Computed values

We ran HSE on a neutral Sn-site vacancy in Zr$_4$AuSnC$_2$ (space group P-6m2) (relative to the pure elements, supercell of 32 atoms) (remark: doubtful: it includes the strain energy of another functional's geometry) and found that its formation enthalpy is 2.85 eV.

When KBaSb (space group P31m) is calculated with HSE, the theoretical maximum bandgap in the neighbourhood of the Fermi energy is 1.204 eV and the theoretical ε(lowest unoccupied) − ε(highest occupied) is 1.204 eV.

When a freestanding sheet of Mg$_2$Al$_2$Se$_3$Te$_2$ (space group P-3m1) (1L nanosheet) is calculated with r²SCAN+D4, the electron affinity (EA) is 2.89 eV.

When a film, in (001) orientation, of Sr$_2$PdIn$_2$ (film thickness ~11 Å, plane indexed on the ordered lattice, Ga replacing the outermost In atoms) is calculated with HSE, the theoretical E$_{gap}$ is 0.00 eV.

When neutral Sn on the Cd site in CdSnBi$_2$ (space group I-42d) (relative to the pure elements, supercell of 32 atoms) is calculated with DFT-LDA (remark: doubtful: it includes the strain energy of another functional's geometry), the formation enthalpy is -0.09 eV.

When Pd substituting for Cu in Cu$_2$SiS$_3$ (space group Cmc2$_1$) (1 out of 12) is calculated with AK13 (remark: doubtful), the theoretical maximum bandgap in the neighbourhood of the Fermi energy is 1.287 eV. Experiment gives undoped Cu2SiS3 (Cc) a band gap of 2.56 eV (powder).

When a Hf$_6$Zr$_2$N(1 1 1) slab (space group Fm-3m) (film 20.6 angstroms in thickness) is calculated with GGA-PBEsol, the N(E) within ~0.2 eV of E$_F$ is 1.098 states/eV per atom.

When a TiRh$_2$Al(1 0 0) slab (space group I4/mmm) (film 8.2 angstroms in thickness) is calculated with r²SCAN+rVV10, the N(E) within ~0.2 eV of E$_F$ is 0.666 states/eV per atom.

We ran HSE on a neutral N vacancy (3-fold site) in HPN2 (space group P212121) (32-atom cell) and found that its average displacement of first-nearest-neighbor atoms away from the defect site is -1.100 Å and its largest displacement magnitude among host-lattice atoms is 1.157 Å.

We ran r²SCAN on Hf3TiZr4O4 (space group P3m1) and found that its mean atomic volume is 15.3 Å3/atom.

We ran r²SCAN+SOC on Ta$_2$W$_2$MoRu$_5$ (space group P2/m) and found that its N(E) within ~0.4 eV of E$_F$ is 0.602 states/eV per atom.

We ran GGA-PBEsol on a ScCo$_4$Sn$_2$Ge$_4$(0 0 1) slab (space group I-42m) (film 12.4 angstroms in thickness) and found that its theoretical E$_{gap}$ is 0.00 eV.

When Tl$_2$SnF$_2$Br$_3$Cl (space group Cm) is calculated with rev-vdW-DF2, the E$_{mix}$ (ref. Tl$_2$SnF$_2$Cl$_4$ and Tl$_2$SnF$_2$Br$_4$, both C2/m) is 0.320 meV/atom.

We ran r²SCAN+D3(BJ) on neutral Se on the Pt site (site 3 of 4) in TiPt$_4$Se$_8$Te$_2$ (space group P3m1) (45 atoms/cell) and found that its average displacement of first-nearest-neighbor atoms away from the defect site is 0.142 Å and its largest displacement magnitude among host-lattice atoms is 0.147 Å.

When WPt6Ni (space group P4/mmm) is calculated with TASK (remark: doubtful), the magnetization M is 0.17 μB/atom.

When a Sr$_2$CoPtO$_6$(1 0 0) slab (space group I4/m) (film 10.5 angstroms in thickness) is calculated with DFT-LDA, the WF is 5.29 eV.

When a neutral In-on-Au antisite (site 2 of 2) in PdAu4In2 (space group Cmmm) (28-atom cell, from the pure elements) is calculated with GGA-PBEsol, the formation enthalpy is 0.20 eV.

We ran DFT-LDA on ScVFe$_2$ (space group P4/mmm) (remark: doubtful: it includes the strain energy of another functional's geometry) and found that its formation energy from the elements is -0.24 eV per atom.

We ran GGA-PBEsol on TaCo$_3$ (space group P6$_3$/mmc) and found that its a is 5.100 Å, its c-axis lattice parameter is 4.101 Å, its mass density is 12.86 g cm⁻³, its mean nearest-neighbour distance is 2.451 Å and its shortest interatomic contact is 2.418 Å. Measurements on TaCo3 (α, Cu3Au type, Pm-3m) find a density of 12.25 g/cm³ (X-ray density, metastable phase, X-ray diffraction).

When Pb substituting for Ge (4-fold site) in Ca$_2$PtGe$_2$ (space group C2/m) (1 out of 12) is calculated with r²SCAN, the substitution energy E$_{sub}$ is 0.61 eV.

We ran r²SCAN on neutral P on the N site (site 2 of 4) in GaAl$_5$N$_4$P$_2$ (space group P3m1) (36 atoms/cell) and found that its theoretical ε(lowest unoccupied) − ε(highest occupied) is 0.000 eV.

When Cs substituting for K in K2H4CdCr2O10 (space group P-1) (25% Cs) is calculated with HSE, the a is 5.961 Å, the b is 6.663 Å, the c-axis lattice parameter is 7.862 Å, the mean distance between the dopant and its 9 nearest neighbours is 3.050 Å and the relative change in volume per atom is 3.556 %.

When Mg$_3$WN$_4$ (space group C2/m) is calculated with HSE, the mean atomic volume is 12.1 Å3/atom.

We ran r²SCAN on a Nb$_2$MoGe$_6$(0 0 1) slab (space group C222) (film 20.1 angstroms in thickness) and found that its mean nearest-neighbour distance is 2.601 Å, its height difference between the highest and lowest nuclei in the film is 18.23 Å and its shortest interatomic contact is 2.547 Å.

When a freestanding sheet of TeAsCl (space group P3m1) (1L nanosheet) is calculated with MS0 (remark: doubtful), the ionization potential is 5.51 eV.

We ran r²SCAN on Ti3TaNb2GeSi2 (space group Amm2) and found that its formation energy from the elements is -0.67 eV per atom.

When a neutral Mg-site vacancy in Mg$_4$HfSnO$_8$ (space group F-43m) (28 atoms/cell) is calculated with r²SCAN, the total spin magnetic moment of the cell is 2 μ_B and the maximum atom-resolved spin moment is 0.430 μ_B.

We ran GGA-PBEsol on a Ca$_2$VO$_4$(0 1 0) slab (space group Pbam) (film 9.2 angstroms in thickness) and found that its electron affinity (EA) is 1.91 eV.

When the (110) surface of WPt2Cu (space group P4/mmm) (3.9 Å film) is calculated with SOGGA, the WF is 5.06 eV.

When Pt substituting for Pd (next to 4 Cu, 5 Pd and 3 Y) in Y$_2$Pd$_5$Cu$_5$ (space group Pmmm) (1 out of 10) is calculated with r²SCAN, the substitution energy E$_{sub}$ is -0.39 eV.

We ran HSE on Cu$_6$BiPS$_8$ (space group F-43m) and found that its theoretical E$_{gap}$ is 0.00 eV.

We ran SCAN+rVV10 on Sn substituting for Sb (site 3 of 3) in In3Ga2Sb5 (space group F222) (1 in 15) (remark: doubtful: it includes the strain energy of another functional's geometry) and found that its substitution energy E$_{sub}$ is 0.61 eV.